{"compound": "ordered In0.75Al0.25P", "space_group": "P3m1, No. 156", "method": "DFT-PBEsol", "V/N [Å³ per atom]": 24.1}
{"compound": "ScNbRu4 intermetallic", "space_group": "F-43m, No. 216", "method": "r2SCAN+rVV10", "V/N [Å³ per atom]": 15.6}
{"compound": "Hg3S2Se", "space_group": "Cmc21", "method": "Stillinger-Weber (force field)", "V/N [Å³ per atom]": 26.1}
{"compound": "CaSn2S3 (calcium tin sulfide)", "space_group": "P-3m1, No. 164", "method": "r2SCAN+SOC", "V/N [Å³ per atom]": 24.4}
{"compound": "La2Ir2Ni intermetallic", "space_group": "Immm, No. 71", "system": "(001) biaxial strain, ε = +3%", "method": "PET-OMat-S (machine-learned potential)", "V/N [Å³ per atom]": 22.0}
{"compound": "copper thiophosphate", "space_group": "Pmn21, No. 31", "system": "(010) biaxial strain, ε = -0.5%", "method": "PET-OMAD-S (machine-learned potential)", "V/N [Å³ per atom]": 16.6, "observed": "unstrained Cu3PS4 (Pmn21): volume = 17.52 Å³/atom (diffraction)"}
{"compound": "V4WC4", "space_group": "I4/m", "method": "SG4", "V/N [Å³ per atom]": 9.8}
{"compound": "Ga2AlP3 (gallium aluminum phosphide)", "space_group": "P3m1, No. 156", "method": "GFN1-xTB (tight binding)", "V/N [Å³ per atom]": 22.1}
{"compound": "ReAlPb intermetallic", "space_group": "P4/nmm, No. 129", "method": "PET-OMAD-S (machine-learned potential)", "V/N [Å³ per atom]": 18.7}
{"compound": "CaPt2Sn intermetallic", "space_group": "P4/mmm, No. 123", "method": "vdW-DF3-opt2", "V/N [Å³ per atom]": 19.0}
{"compound": "TiRhZn intermetallic", "space_group": "C2/c, No. 15", "method": "DFT-PBEsol", "V/N [Å³ per atom]": 14.1}
{"compound": "Ba2SrZnS4", "space_group": "Cmmm", "method": "DFT (LDA)", "V/N [Å³ per atom]": 26.9}